AlCsO2 (Fd-3m) | WC | theoretical minimum direct band gap: 4.336 eV
ordered HfSn0.5Ge0.5O4 (P2/m) | hybrid DFT (HSE06) | theoretical minimum direct band gap: 3.707 eV
HfYNO2 (Pmma) | DFT (r2SCAN) | theoretical minimum direct band gap: 1.474 eV
SiO2 (P6422), +3% biaxial strain in the (0001) plane | PBE0@PBE | theoretical minimum direct band gap: 8.345 eV; vs observed: unstrained SiO2 (P42/mnm): optical gap = 8.75 eV (single crystal, 290 K, optical absorption threshold)